DFT results

- olivine-type Ca2SiS4: diffusion Monte Carlo on cohesion (with LDA's fixed nodes, against r2SCAN) diffusion Monte Carlo correction to the cohesive energy 0.02 eV atom⁻¹
- Sc3Rh4Cd (No. 166): r²SCAN E_form -0.91 eV atom⁻¹
- Ce3As2N2 (R-3m): r²SCAN E_form -1.57 eV atom⁻¹
- Sc6Ni2Si (No. 71), species: H2, start: crystal: PBEsol (remark: the crystal is unstable) energy released on H2 uptake 3.17 eV per molecule
- Sr2Mg(CO3)3 (No. 159): the RPA on formation and cohesion (on r2SCAN's orbitals) atomisation energy per atom within the random phase approximation (RPA) 5.55 eV atom⁻¹, ACFDT-RPA formation energy -2.36 eV atom⁻¹
- γ-LiIO3: r²SCAN cell volume per atom 14.2 Å³/atom [lab value: volume 14.56 Å³/atom (diffraction)]
- Th2RuSi3 (103) (No. 44): r²SCAN surface energy 1.43 J/m²
- LiCo5S8 (210) (No. 216): r²SCAN surface energy 0.83 J/m²